| formula | symmetry | system | method | result | expt. |
|---|---|---|---|---|---|
| MgScAlO4 | #160 | - | r2SCAN+rVV10 | bulk modulus K 183 GPa | MgScAlO4 (rhombohedral YbFe2O4-type layered, R-3m): bulk modulus 143 GPa (300 K, high-pressure synchrotron powder XRD) |
| CoGa4 | #166 | (01-12) surface, no spin | r2SCAN | surface energy per unit area 1.06 J m-2 | - |
| CaAlTaO5 | #15 | - | r2SCAN | net magnetic moment μ 0.00 μ_B/atom | - |
| Li2TiTeO6 | #13 | (110) surface | r2SCAN | surface energy per unit area 0.65 J m-2 | - |